When Sc2InAl2N5 (Immm, No. 71) (+1.5% [100] uniaxial strain) is calculated with PBEsol, the cell volume per atom is 10.6 Å3/atom. When Co3Ni (P2/m) is calculated with PET-OMat-S (machine-learned potential), the cell volume per atom is 10.8 Å3/atom. We ran rev-vdW-DF2 on WMoSe2Te2 (P3m1, No. 156) and found that its cell volume per atom is 22.9 Å3/atom. When AgInO2 (P4/mmm, No. 123) is calculated with r²SCAN+D3(BJ), the cell volume per atom is 14.3 Å3/atom. When AgInO2 (R-3m) is measured, the volume is 14.63 Å³/atom (diffraction). When Li2TaNbO6 (R3, No. 146) is calculated with optB88-vdW, the cell volume per atom is 10.8 Å3/atom. We ran PBEsol on SrAl2HfO6 (I-42m, No. 121) and found that its cell volume per atom is 10.1 Å3/atom. We ran MEAM (force field) on rock-salt TiN (Fm-3m) (-1% biaxial strain in the (110) plane) and found that its cell volume per atom is 9.4 Å3/atom. When unstrained TiN (Fm-3m) is measured, the volume is 9.49 Å³/atom (diffraction). When Ga2AlSbAs2 (Cm, No. 8) (+1% (001) biaxial strain) is calculated with r2SCAN, the cell volume per atom is 25.1 Å3/atom. When WMo3N4 (C2/m, No. 12) (+1.5% [010] uniaxial strain) is calculated with PET-OMat-S (machine-learned potential), the cell volume per atom is 10.2 Å3/atom. We ran PET-OMat-S (machine-learned potential) on Ta3Nb2C5 (R-3m, No. 166) (+2% [11-20] uniaxial strain) and found that its cell volume per atom is 11.4 Å3/atom. We ran r2SCAN on K2CuCl4 (P4/mmm, No. 123) (remark: not the ground state) and found that its cell volume per atom is 29.3 Å3/atom. When CoNi3B2 (C2, No. 5) (-2.4% (100) biaxial strain) is calculated with MACE-MPA-0 (machine-learned potential), the cell volume per atom is 8.6 Å3/atom. We ran PBE on MoTe2 (Pa-3) and found that its cell volume per atom is 25.8 Å3/atom. In the lab, MoTe2 (P63/mmc) shows a volume of 24.96 Å³/atom (diffraction). When LiTaN2 (R-3m) is calculated with r2SCAN, the cell volume per atom is 12.5 Å3/atom. We ran PBEsol on In3Ga3NAs5 (Pm, No. 6) and found that its cell volume per atom is 23.0 Å3/atom. We ran PBE on KInF4 (I-4m2, No. 119) and found that its cell volume per atom is 18.1 Å3/atom.